Compound  Symmetry  Case  expt.  Method  Remark  E$_{vac}$ − E$_{CBM}$ [eV]
RbAg$_{2}$Cl$_{3}$  -  (010) film, ≈8-Å-thick layer with the outermost Ag substituted by Au, indices in the ordered crystal's lattice basis  -  SCAN+rVV10  -  4.17
cadmium telluride(110) surface  Pbca, No. 61  9.0 Å slab  CdTe (F-43m): electron affinity = 4.28 eV  DFT (LDA)  -  4.60
AgOF  -  (010) film, ≈10-Å-thick layer with the outermost Ag substituted by Au, indices in the ordered crystal's lattice basis  -  DFT-HSE06  -  6.06
SrSnTeO$_{6}$(11$\bar{2}$0) surface  P312, No. 149  5.3 Å slab  -  HISS+SOC  -  3.35
Ca2MnO4  Pbam  (010) surface, 4.6 Å film  -  DFT-r2SCAN  -  2.75
Pb2PdCl6  P21/c  (001) surface, 12.1 Å film  -  DFT-HSE06  -  4.30
FrLiZnPo$_{2}$(100) surface  I$\bar{4}$m2, No. 119  4.6 Å slab  -  DFT-PBEsol  -  3.19
HgGeS(11$\bar{2}$0) surface  P3m1, No. 156  8.9 Å slab  -  DFT-HSE06  -  4.27
SnPtS$_{3}$Se  Cm, No. 8  sheet, 1 monolayer  -  DFT (LDA)  doubtful  4.97
Ag$_{2}$SbS$_{3}$(100) surface  Imm2, No. 44  9.2 Å slab  -  DFT-HSE06  -  4.23
V2Cr2GaSe8  Imm2  (110) surface, 15.1 Å film  -  DFT-HSE06  doubtful: this k-mesh is coarse for a metal  4.91
TiGeO$_{4}$(100) surface  C2/m, No. 12  4.7 Å slab  -  DFT-r2SCAN  -  4.09
ordered Cd$_{0.4}$Zn$_{0.6}$S(100) surface  C2, No. 5  8.8 Å slab  -  DFT-r2SCAN  -  4.20
copper germanium sulfide(100) surface  Imm2, No. 44  9.4 Å slab  -  N12  -  4.73
ordered GaSe$_{0.5}$S$_{0.5}$  -  sheet  -  DFT-PBEsol  -  3.86
Nb3TeCl7  P-3m1  sheet, 2 layers  -  DFT (LDA)  -  4.79
LiTlCl$_{4}$  C2/m, No. 12  sheet, 2-layer  -  optB86b-vdW  -  5.82
alpha-lithium oxide(110) surface  -  14.6 Å slab  -  DFT-PBEsol  -  1.37
beta-strontium cyanamide(11$\bar{2}$0) surface  -  3.9 Å slab  -  SG4  -  1.56
CaBiO$_{2}$I(100) surface  I4mm, No. 107  4.0 Å slab  -  DFT (LDA)  -  3.59
PbSn$_{2}$S$_{2}$Se(110) surface  Cmc2$_{1}$, No. 36  11.3 Å slab  -  DFT-HSE06  doubtful: the cell's symmetry or starting geometry may have kept it from a lower structure  3.17
MgAg$_{2}$SiSSe$_{3}$(010) surface  Cm, No. 8  8.1 Å slab  -  DFT-r2SCAN  -  3.99
ordered Mg$_{0.4}$Cd$_{0.6}$S$_{0.2}$Te$_{0.8}$(11$\bar{2}$0) surface  R3m, No. 160  4.5 Å slab  -  DFT-r2SCAN  -  3.08
strontium orthogermanate(010) surface  Fddd, No. 70  5.2 Å slab  -  DFT-r2SCAN  -  2.33
CaFAt  -  sheet  -  HISS  -  2.09
YZnAsO(11$\bar{2}$0) surface  R$\bar{3}$m, No. 166  9.8 Å slab  -  r²SCAN+D3(BJ)-ATM  -  2.83
RbSnInCl$_{6}$(11$\bar{2}$0) surface  P312, No. 149  10.6 Å slab  -  optB88-vdW  -  3.80
Rb$_{3}$OI(11$\bar{2}$0) surface  P6$_{3}$/mmc, No. 194  7.7 Å slab  -  DFT-r2SCAN  -  0.82
ordered NaTaSe$_{0.5}$S$_{1.5}$(11$\bar{2}$0) surface  P3m1, No. 156  5.1 Å slab  -  HISS  doubtful: the run may have ended in a false, metastable or unconverged electronic or spin state  3.36
RbAlSbH  R3m  (11-20) surface, 8.7 Å film  -  TASK  -  1.71
TlHgCl$_{3}$(001) surface  Pnma, No. 62  13.9 Å slab  -  DFT-r2SCAN  -  3.47
In$_{3}$NAsSb(010) surface  Cm, No. 8  4.1 Å slab  -  DFT-PBEsol  -  3.62